At the r²SCAN level, Ba2Os2Cu4As3P2 (I4/mmm, tetragonal) shows a net moment of 0.00 μB/atom.

According to r²SCAN, the (001) facet of TaIr3PtAu (C2/m, monoclinic) has a surface energy of 1.08 J/m2.

At the HSE level, La3BiO6 (Ia-3, cubic) shows a calculated band gap of 3.52 eV.

At the r²SCAN+rVV10 level, Cs4ZnSe3 (Pnma, orthorhombic) shows a density of 4.22 g/cm³, an energy above competing phases of 20 meV/atom and a cohesive energy of 2.87 eV/atom.

According to r²SCAN, the (100) facet of VW2O6 (P42/mnm, tetragonal) has a work function of 4.89 eV.

At the RPBE level, the (001) facet of OsIr2 (Cmcm, orthorhombic) (remark: on the first side of (001), nearest to Ir and Os) shows a barrier to splitting gaseous N2 in RPBE of 2.12 eV, a barrier to splitting adsorbed N2 in RPBE of 2.51 eV and a transition-state energy for splitting N2 in RPBE of 2.12 eV.

According to r²SCAN, TiAu (Cmcm, orthorhombic) has a density of 11.76 g/cm³, an energy above competing phases of 92 meV/atom, a cohesive energy of 4.44 eV/atom and a states at Fermi level of 0.74 per eV per atom.

At the r²SCAN+rVV10 level, NaH (Fm-3m) shows a net moment of 0.00 μB/atom.

According to HSE, LiBiSeI2 (P3c1) has a calculated least direct gap of 1.69 eV.

According to r²SCAN+rVV10, GeTe2 (P-3m1, trigonal) has a bulk modulus of 59 GPa.

According to r²SCAN+rVV10, the (10-14) facet of KLiAgSbS4 (P31, trigonal) has a surface energy of 0.43 J/m2.

At the r²SCAN+rVV10 level, NaBa2LaPt2Zn2C12 (P-3m1) shows a net moment of 0.00 μB/atom.

According to r²SCAN+rVV10, the (100) facet of AcSe2 (P21/c, monoclinic) has a surface energy of 0.64 J/m2.

At the HSE06 (on a learned potential's structures, which DFT didn't relax again where its forces were small, with any size correction from that potential's own relaxations, and in HSE06's lattice) level, Ca9Sc2O12 (Cmcm, orthorhombic) shows a migration barrier for interstitial Cu along the easiest path, by HSE06 of 1.71 eV.

According to r²SCAN, BiMg2VO6 (Cmcm, orthorhombic) has an electronic permittivity by r2SCAN of 3.73.

At the r²SCAN level, HfSn (Cmcm, orthorhombic) shows a volume of 22.6 Å³/atom. When HfSn (P213) is measured, the volume is 21.88 Å³/atom (diffraction).

According to r²SCAN+rVV10, KTaMoSe4 (Pmm2, orthorhombic) has an energy of formation of -1.04 eV/atom.

At the r²SCAN level, the (110) surface of Pb2GeO4 (P42/mbc) shows an ionization energy of 4.46 eV.

According to r²SCAN, the (11-24) facet of TaW3N6 (P63/mcm, hexagonal) has a surface energy of 2.29 J/m2.

According to r²SCAN+U, Ca2Cu6Pt7AuO24 (P-1) (remark: the magnetic order is undecided) has a lead of parallel spins over the best other order of 0.0 meV per magnetic atom.

At the r²SCAN+rVV10 level, a neutral V_Te center in BiSb3Te3 (R-3m, rhombohedral) (tellurium chemical potential at its upper limit) shows a defect formation energy of 1.62 eV.

At the r²SCAN+D4 level, GaSbSe (Pbam, orthorhombic) shows a volume of 27.9 Å³/atom.

According to r²SCAN, PdTi5Te10 (Cm) has a density of 6.15 g/cm³, an energy above competing phases of 35 meV/atom, a cohesive energy of 3.90 eV/atom and a states at Fermi level of 0.35 per eV per atom.

At the r²SCAN level, Mo13N18 (P-62m, hexagonal) shows a volume of 10.1 Å³/atom.